Simulation summary

We ran PBE on NiCuAlIn in I4/mmm, #139 and found that its density is 7.492 g/cm³, its mean distance to the nearest neighbour is 2.649 Å, its lattice constant a is 4.342 Å, its lattice constant c is 12.42 Å, its mean distance from Al to its 14 nearest neighbours is 2.846 Å and its mean distance from In to its 14 nearest neighbours is 2.846 Å.
When a neutral boron interstitial (B(i)) in MgCuSn in F-43m, #216 (24-atom simulation cell, with respect to the elemental phases) is calculated with r2SCAN, the defect formation energy is 2.96 eV.
When a substitutional palladium impurity at the cobalt site (PdCo) in MnFe6Co in P4/mmm, #123 (substitution level 1/4) is calculated with PBE, the lattice constant a is 5.707 Å, the lattice constant c is 2.840 Å, the mean distance from the doped site to its 8 nearest neighbours is 2.546 Å and the change in volume per atom is 1.619 %.
When ordered CsPbBr2.75Cl0.25 in Pm, #6 is calculated with LDA, the mean electron mass is 0.69 electron masses.
When a neutral Ge vacancy (next to 2 Pd, 4 Pt and 2 Si) in PtPdGeSi in Pm (32-atom cell, from the pure elements) is calculated with r2SCAN (remark: doubtful: it includes the strain energy of another functional's geometry), the defect formation energy is 0.43 eV.
We ran PBE+D3(BJ) on a substitutional chlorine impurity at the selenium site (ClSe) (site 2 of 3) in ordered WS0.5Se1.5 in P3m1, #156 (substitution level 1/12) (remark: doubtful: the cell may not be fully relaxed) and found that its calculated widest gap near the Fermi level is 0.551 eV.
We ran PBE on a (010)-oriented slab of PtAuSn8 (~12 Å thick, indexed on the ordered crystal's axes) and found that its work function is 4.02 eV.
When PdSi (palladium monosilicide) in P4/nmm, #129 is calculated with MACE-MPA-0 (machine-learned potential), the energy of formation is -0.50 eV per atom. When PdSi (Pnma) is measured, the formation enthalpy is -57.7 kJ/mol, or -0.299 eV/atom (298 K).
When ThRhAl in P31m, #157 is calculated with r2SCAN, the density of states within about 0.4 eV of the Fermi level is 0.612 states/eV per atom.
When AgGaSeS in I212121, #24 is calculated with PBEsol, the density is 5.326 g/cm³, the mean distance to the nearest neighbour is 2.377 Å, the lattice constant a is 5.675 Å, the lattice constant b is 5.872 Å, the lattice constant c is 10.80 Å and the mean distance from S to its 4 nearest neighbours is 2.399 Å.
We ran HSE03 on LaLuO3 in P3m1 and found that its calculated band gap is 5.44 eV. In the lab, LaLuO3 (Pnma) shows an optical gap of 5.6 eV (at an unstated temperature, on a single crystal).
When the (001) surface plane of C54 titanium disilicide in Fddd, #70 (8.5 Å thick film) is calculated with PBE, the surface energy is 1.94 J/m².
We ran HSE06@PBE on a two-dimensional crystal of ordered GaSe0.5S0.5 in P-3m1, #164 (1 ML) (remark: doubtful) and found that its electron affinity is 3.55 eV.
When a neutral Rh-on-Pb antisite (6-fold site) in Rh3Pb2Se2 in R-3m (28-atom cell, from the pure elements) is calculated with MACE-MPA-0 (machine-learned potential), the defect formation energy is 1.79 eV.
When a substitutional chlorine impurity at the boron site (ClB) in YB2C2 in P4/mbm, #127 (substitution level 1/16) is calculated with r2SCAN, the density of states within about 0.4 eV of the Fermi level is 0.144 states/eV per atom.
When a substitutional bromine impurity at the sulfur site (BrS) (site 1 of 4) in ordered Ta0.5Nb0.5S2 in P-3m1, #164 (x_Br = 12.5%) is calculated with PBE+D3(BJ), the lattice constant a is 3.323 Å, the lattice constant c is 23.59 Å, the mean distance from the doped site to its 3 nearest neighbours is 2.693 Å and the change in volume per atom is 2.267 %.
We ran PBEsol on a neutral cadmium-site vacancy (VCd) (site 4 of 6) in Cd6ZnS7 in P1, #1 (28-atom simulation cell, with respect to the elemental phases) and found that its defect formation energy is 3.94 eV.
When BaPbTiSnO6 in Imm2 is calculated with MACE-MPA-0 (machine-learned potential), the bulk modulus is 61 GPa.
When a substitutional sulfur impurity at the oxygen site (SO) (site 2 of 3) in β-lithium orthophosphate in Pmn21, #31 (substitution level 1/16) is calculated with LAK (remark: doubtful: it includes the strain energy of another functional's geometry), the substitution energy is 4.01 eV.
When ordered TaW1.5Mo0.5 in Cmm2, #35 is calculated with EAM (force field), the shear modulus (Hill average) is 112.8 GPa, the Young's modulus (Hill average) is 295.4 GPa, the Poisson's ratio (Hill average) is 0.310, the longitudinal speed of sound in a polycrystal is 4.908 km/s, the transverse speed of sound in a polycrystal is 2.577 km/s and the elastic Debye temperature is 337.4 K.
We ran MACE-MPA-0 (machine-learned potential) on a neutral nitrogen-site vacancy (VN) (next to 2 Sn and 3 Zn) in ZnSnN2 (zinc tin nitride) in P-6m2, #187 (32-atom simulation cell, with respect to the elemental phases) and found that its defect formation energy is 1.06 eV.
We ran PBE on a neutral N interstitial in Ta3Nb2C5 in C2/m (30-atom cell, from the pure elements) (remark: doubtful: it includes the strain energy of another functional's geometry) and found that its defect formation energy is 4.23 eV.
When cubic strontium titanium trioxide in Pm-3m, #221 is calculated with revPBE, the calculated widest gap near the Fermi level is 1.889 eV and the calculated gap between filled and empty levels is 1.889 eV. In the lab, it shows a band gap of 3.2 eV (298 K).
When the (100) surface plane of IrCo4 in C2/m, #12 (3.6 Å thick film) is calculated with revPBE, the density of states within about 0.2 eV of the Fermi level is 1.502 states/eV per atom, the spin polarisation near the Fermi level is -44.46 % and the largest spin moment on one atom is 1.880 μB.
When a two-dimensional crystal of ordered Sn0.5Si0.5SSe in Pm, #6 (1 ML) is calculated with PET-OMat-S+D3(BJ) (machine-learned potential), the cleavage energy is 0.32 J/m².
When the (10-10) surface of PtCuSn2 in P-3m1 (10.6 Å film) is calculated with LDA, the work function is 4.61 eV.
When the (010) surface plane of CoNiSi2 in Pmc21, #26 (5.8 Å thick film) is calculated with r2SCAN, the density of states within about 0.2 eV of the Fermi level is 0.721 states/eV per atom.
We ran PBE on PtCu in P-6m2 and found that its volume is 14.0 Å³ per atom.
We ran r2SCAN+D3(BJ)-ATM on Zr2S3O in Pmc21 and found that its calculated band gap is 0.17 eV.
We ran MACE-MPA-0 (machine-learned potential) on GeSc2TeS3 in Imm2, #44 and found that its volume is 23.3 Å³ per atom.
We ran revPBE on ZrTiCoSi2 in I-4m2, #119 and found that its density of states within about 0.4 eV of the Fermi level is 0.817 states/eV per atom, its spin polarisation near the Fermi level is 24.62 % and its largest spin moment on one atom is 0.700 μB.
We ran LDA on GaS (gallium monosulfide) in R-3m, #166 and found that its calculated band gap is 1.36 eV. Experimentally, GaS (3-layer polytype, R-3m) has a band gap of 2.55 eV (film, room-temperature photoluminescence).